DFT results

Ga₂CO [R3̄m, No. 166], at the lattice parameters of Al₂CO by MGGAC → theoretical band gap 0.19 eV
Sn₂Ti [Fddd, No. 70], at the lattice parameters of MoSn₂ by PBEsol → theoretical band gap 0.00 eV
NbNa₃S₂Se₂ [Cmm2, No. 35], at the lattice parameters of Ag₃NbS₂Se₂ by HSE06 → theoretical band gap 3.26 eV
TaP [Fm3̄m, No. 225] by HSE06 → theoretical band gap 0.00 eV [lab value: TaP (I41md): band gap 0 eV (metallic, no gap)]
SnAuCu₂ [P4/mmm, No. 123] by PBEsol → theoretical band gap 0.00 eV
AlTaNi2 [P4/mmm] by HSE06 → theoretical band gap 0.00 eV [lab value: AlTaNi2 (Heusler, Fm-3m): band gap 0 eV (a metal, no gap)]
t-HfO₂, uniaxial [110] strain of +1.6%, laterally clamped by HSE06 → theoretical band gap 6.23 eV [lab value: unstrained HfO2 (phase not stated): band gap 5.8 eV (approximate value)]
GaIn₄As₅ [I4̄, No. 82], at the lattice parameters of In₄GaP₅ by AM05 → theoretical band gap 0.33 eV [lab value: In0.8Ga0.2As (alloy, zinc blende, F-43m): band gap 0.51 eV (film, 300 K, photoluminescence)]
Ag₂CuLiCl₄ [Amm2, No. 38] by r2SCAN (remark: doubtful: this method may have relaxed the cell to another structure than the given one) → theoretical band gap 1.01 eV
TiZr₃O₈ [P4̄3m, No. 215], at 5 GPa by DD-r2SCANH → theoretical band gap 5.63 eV
Nb5CuAl4 [P4/mmm], -0.8% biaxial strain in the (110) plane by PBEsol → theoretical band gap 0.00 eV
Pb₂GeO₄ [I4/mmm, No. 139], at 16 GPa by PBEsol → theoretical band gap 1.15 eV